Compound & Symmetry & Case & Functional & Remark & Result & measured \\
\hline
rocksalt ScS & No. 225 & compare: structure & PBEsol & - & GGA-PBEsol atomic volume 17.04 Å³/atom; PBEsol formation energy -2.009 eV atom⁻¹ & volume 17.23 Å³/atom (diffraction), formation enthalpy -413 kJ/mol (powder, 298 K, mass-loss Knudsen effusion) \\
La$_{4}$ZrN$_{4}$ & No. 166 & - & r2SCAN & - & volume per atom 19 Å³/atom & - \\
CsAg$_{3}$Te$_{2}$ & No. 12 & - & HSE06 & - & calculated bandgap energy 1.1 eV & - \\
Fe$_{8}$Ir & No. 139 & - & r2SCAN & - & density 9.73 g/cm³; ΔE vs. competing phases 5 meV/atom; E$_{coh}$ per atom 5.01 eV atom⁻¹; D(E$_{F}$) 0.67 per eV per atom & - \\
In3O4 & Fd-3m & (111) surface & r2SCAN & - & surface energy γ 0.4 J m⁻² & - \\
RbSm(CO$_{3}$)$_{2}$ & No. 15 & - & r²SCAN+rVV10 & - & density 4.28 g/cm³; ΔE vs. competing phases -42 meV/atom & - \\
MgCd2S3 & Cmc21 & - & Boltzmann equation in r²SCAN+rVV10 & - & relative coherence contribution to the lattice thermal conductivity at 300 K (BTE, r2SCAN) 1.32 %; lattice thermal conductivity anisotropy ratio κ$_{max}$/κ$_{min}$ at 300 K (BTE, r2SCAN) 1.23; κ$_{lat}$ along the lowest-conductivity axis (T = 300 K, BTE, r²SCAN) 5.64 W/(m K); mean fractional phonon linewidth at T = 300 K from r²SCAN Boltzmann transport calculations 1.31 %; average κ$_{lat}$ (r2SCAN+vdW, 300 K) 6.2 W/(m K) & - \\
PbBi2Nb2O9 & I4/mmm & - & MPB, on r²SCAN with the gap of HSE06 & - & shortest anomalous-dispersion wavelength λ$_{min}$ of a waveguide 604 nm & - \\
HoPt$_{7}$Sb$_{2}$ & No. 139 & - & r²SCAN, with independent particles & - & 193 nm k value of the film 1.81; thin-film refractive index (n) at λ = 193 nm 1.67; thickness giving an optical density (OD) of 3 at a wavelength of 193 nm 60 nm & - \\
fcc Cu & - & (311) face & r2SCAN & - & surface energy γ 1.8 J m⁻² & Cu (Fm-3m): mean surface energy 1.65 J/m² \\
Pb$_{2}$P$_{2}$S$_{6}$ & No. 14 & - & phonons at Γ and the response to a field (r²SCAN+rVV10) & - & static permittivity entered in the AMSET transport calculation 35.6; effective polar optical phonon energy 19 meV & - \\
AgZnGaS$_{3}$ & No. 4 & (101) face & r²SCAN+rVV10 & - & surface energy γ 0.5 J m⁻² & - \\
ScTe & No. 194 & - & HSE06 with spin-orbit coupling & - & HSE06 separation of the Weyl nodes closest to the Fermi level 0.00 Å⁻¹; log10 conduction-band electron density (cm⁻³, HSE06, T = 300 K) 20.82 & - \\
InAsSe & No. 62 & - & HSE06+D3 & relaxed again to a volume 9% smaller than its try's, with a line 88% as strong at 206 cm⁻¹ & HSE06 Raman shift of the most intense line 189 1/cm & - \\
W$_{2}$NiP$_{3}$ & No. 12 & - & r2SCAN & - & ratio of the second-largest to the largest principal plasma energy 0.78; solar-weighted absorptance of a planar surface 46 %; daylight transmittance at a film thickness of 200 nm 0.00 %; negative of the ratio of the real to the imaginary part of the permittivity at 555 nm 0.00; reflectance (555 nm) 51 %; variation of reflectance R with polarisation at 555 nm 2 points & - \\
Y$_{2}$Ir$_{5}$P$_{2}$ & No. 166 & - & r2SCAN & - & modulus of rigidity (G) 99 GPa; E 257 GPa & - \\